First-principles data

| Crystal | Space group | Case | Functional | Remark | Result | experimental value |
|---|---|---|---|---|---|---|
| wurtzite gallium(III) antimonide | P63mc | at 4 GPa | r2SCAN | - | calculated smallest direct gap 0.549 eV | GaSb (P63mc): band gap 0.84 eV (nanostructure, monochromated valence EELS onset) |
| Sn2O | P-3m1 | - | PBE | - | in-plane ρλ product 7.879 10⁻¹⁶ Ω m²; ρλ along the c-axis 12.26 10⁻¹⁶ Ω m² | - |
| cubic perovskite barium zirconium oxide | - | [110] axis strained by -2.4%, remaining dimensions unchanged | rigid-ion Morse (force field) | - | strain energy Es 8.740 meV per atom; uniaxial stress (+ tensile, − compressive) -8.111 GPa | - |
| Ta3NbV2N6 | P321 | +1.6% (0001) biaxial strain, out-of-plane dimension fixed | PBE | doubtful | D(E) averaged from about 0.4 eV below to about 0.4 eV above EF 0.230 states/eV per atom | - |
| rock-salt barium monosulfide | Fm-3m | +2% strain applied along the [001] axis | PBE | without LO-TO splitting | ω_max(Γ) 143 cm⁻¹ | unstrained BaS (Fm-3m): highest zone-centre phonon 150 cm⁻¹ (infrared reflection TO mode) |
| Ta | Im-3m | - | LAK | - | D(E) averaged from about 0.2 eV below to about 0.2 eV above EF 1.248 states/eV per atom; mean carrier speed at the Fermi energy 5.841 10⁵ m/s | - |
| Ca3SiS | Imma | - | PBEsol | - | bulk modulus 42 GPa | - |
| In2AlP3 | I-4m2 | - | PET-MAD-S 1.6 (machine-learned potential) | - | elastic stiffness constant C44 48.17 GPa; Poisson's ratio (Voigt–Reuss–Hill average) 0.280; Vickers hardness predicted by an empirical model 5.405 GPa; speed of sound (longitudinal, polycrystalline) 5.371 km/s; transverse elastic wave velocity in the polycrystal 2.971 km/s; Debye temperature ΘD from the average sound velocity 342.3 K | - |
| NaScZr2O6 | Fm-3m | - | PBE | - | mean atomic volume 13.9 A^3/atom | - |
| InBNAs | P-6m2 | - | PET-MAD-S 1.6+D3(BJ) (machine-learned potential) | without LO-TO splitting | ω_max(Γ) 734 cm⁻¹ | - |
| ScNbSe2Te2 | - | two-dimensional crystal | PBEsol | doubtful: it includes the strain energy of another functional's geometry | formation energy from the elements -0.83 eV atom⁻¹ | - |
| NbMoCr2Al2C2 | P3m1 | - | AM05 | - | D(E) averaged from about 0.2 eV below to about 0.2 eV above EF 0.592 states/eV per atom | - |
| Sc2In3Al3N8 | Cmm2 | - | PET-OMAD-S (machine-learned potential) | - | formation energy from the elements -0.93 eV atom⁻¹ | - |
| MoSSe | - | sheet, +0.5% uniaxial strain in its plane, at right angles to a shortest lattice vector | PBEsol | - | calculated smallest direct gap 1.666 eV | - |
| B2NP | P-6m2 | at 4.5 GPa | GFN1-xTB (tight binding) | doubtful: it relaxed to a cell whose proportions differ from the given one's by over 8% | hole conductivity effective mass (directional harmonic mean) 0.205 m_0 | - |
| Fe2CoMn | R3m | -1.5% (0001) biaxial strain, out-of-plane dimension fixed | PBE | doubtful | D(E) averaged from about 0.2 eV below to about 0.2 eV above EF 1.466 states/eV per atom; mean carrier speed at the Fermi energy 2.522 10⁵ m/s; spin polarization near EF -4.22 %; largest on-site spin moment 1.984 μ_B; strain energy Es 6.509 meV per atom; mean in-plane stress (negative in compression) -6.546 GPa | - |
| LaOH | Fddd | at 9 GPa | PET-MAD-S 1.6 (machine-learned potential) | - | mean atomic volume 15.8 A^3/atom | - |
| TiNb3Ru8Al4 | R-3m | (0001) in-plane biaxial strain of +1.2% | MS2 | - | mean atomic volume 14.6 A^3/atom | - |
| ordered SnS1.25Se0.75 | Cm | at 2 GPa | PBE+D3(BJ) | - | calculated smallest direct gap 0.597 eV | SnS1.25Se0.75 (alloy, P-3m1) at ambient pressure: optical gap 1.71 eV (300 K, piezoreflectance) |
| ZnNi2O4 | Fd-3m | magnetic ordering: ferromagnetic | PBE | - | D(E) averaged from about 0.4 eV below to about 0.4 eV above EF 0.514 states/eV per atom; spin polarization near EF 90.41 %; largest on-site spin moment 0.795 μ_B | - |
| CoMoSi4 | Cmme | - | MACE-MPA-0 (machine-learned potential) | - | lowest zone-centre optic mode frequency (negative when imaginary) -39.35 cm⁻¹ | - |
| Ba2ZrTiO6 | Fm-3m | initialized in the R3m phase | HSE06 | - | calculated band gap Eg 3.86 eV | Ba2ZrTiO6 (alloy, Pm-3m): band gap 3.3 eV (diffuse reflectance) |
| B2 NiGa | - | (110) in-plane biaxial strain of -2% | SevenNet-0 (machine-learned potential) | - | mean atomic volume 12.2 A^3/atom | unstrained NiGa (Pm-3m): volume 12.09 Å³/atom (diffraction) |
| hexagonal cadmium(II) telluride | - | - | r²SCAN+rVV10 | doubtful: it includes the strain energy of another functional's geometry | formation energy from the elements -0.51 eV atom⁻¹ | CdTe (zincblende, F-43m): formation enthalpy -22.1 kcal/mol |
| ordered W0.5Mo0.5O3 | P4mm | -2.4% (001) biaxial strain, out-of-plane dimension fixed | PBEsol | without LO-TO splitting | ω_max(Γ) 1098 cm⁻¹ | - |
| GeBi2Sb2Se7 | P3m1 | (0001) in-plane biaxial strain of +0.5% | HSE06@PBE | doubtful: the step to a band edge, which was taken from another method's bands, may not hold here | calculated smallest direct gap 0.304 eV | - |
| PtNi2 | Cmcm | - | MACE-MPA-0 (machine-learned potential) | - | total energy with respect to the I4/mmm-ordered phase -33.63 meV per atom | - |
| CaCdBiF | P4/nmm | - | optB88-vdW | - | formation energy from the elements -1.80 eV atom⁻¹ | - |
| ordered Sn0.25Ge0.75O2 | P2 | +2% strain applied along the [001] axis | optB88-vdW | doubtful | hole conductivity effective mass (directional harmonic mean) 0.572 m_0 | - |
| In4GaAlN6 | Cm | +2% strain applied along the [001] axis | GFN1-xTB (tight binding) | - | strain energy Es 1.484 meV per atom; uniaxial stress (+ tensile, − compressive) 1.529 GPa | - |
| BaSrZr2O6 | Amm2 | - | PBEsol | - | distance from Zr to its farthest first-shell neighbor 2.110 Å | - |
| zinc-blende beryllium selenide | F-43m | - | PBEsol | - | Hill shear modulus 53.67 GPa; VRH Young's modulus 131.4 GPa; elastic stiffness constant C11 130.9 GPa; elastic stiffness constant C12 53.75 GPa; elastic stiffness constant C44 66.96 GPa | - |